1. Li2TaNbO6 (Amm2), (010) surface, 13.3 Å film: DFT (PBE) surface formation energy 0.15 J/m^2
2. ordered TaSi0.5Ge0.5 (Pmmm, orthorhombic): DFT (PBE) lattice parameter along the a axis 3.891 Å, b-axis lattice constant 3.538 Å, unit cell dimension c 4.778 Å, mass density 11.68 g/cm3, avg. NN distance rNN 2.630 Å, average distance between Ta and its 4 nearest neighbours 2.630 Å
3. PbGeSi4 (P3m1), neutral Si vacancy (site 2 of 4), 24-atom cell: TPSS density of states within about 0.4 eV of the Fermi energy 0.225 states/eV per atom
4. NbSi3C4 (P3m1, trigonal), nitrogen atom occupying a carbon lattice site (N_{C}) (site 4 of 4), 6.25% N substitution: DFT (PBEsol) density of states within about 0.4 eV of the Fermi energy 0.265 states/eV per atom
5. 1T-palladium ditelluride, neutral vacancy on the palladium sublattice (V_{Pd}), supercell size: 27 atoms, chemical potential limit: Te-rich: DFT (PBEsol) defect formation enthalpy ΔHf 0.60 eV
6. PdInSn2(11-20) surface (P-3m1, trigonal), film thickness 8.9 Å: DFT (PBEsol) vacuum work function 4.42 eV
7. beta-cobalt: DFT-LDA density of states within about 0.4 eV of the Fermi energy 1.307 states/eV per atom, spin polarisation in the vicinity of the Fermi level -41.64 %, maximum local spin moment 1.568 Bohr magnetons; vs experiment: Co (cubic close-packed (fcc), nanocrystalline, Fm-3m): ordered moment = 1.8 μB (film, 21.6 nm, for Co, 300 K, SQUID magnetometry)
8. ordered Mg0.5Hg0.5S (R3m, rhombohedral), neutral vacancy on the magnesium sublattice (V_{Mg}), vs. pure elements, 28 atoms/cell: DFT (PBEsol) defect formation enthalpy ΔHf 5.45 eV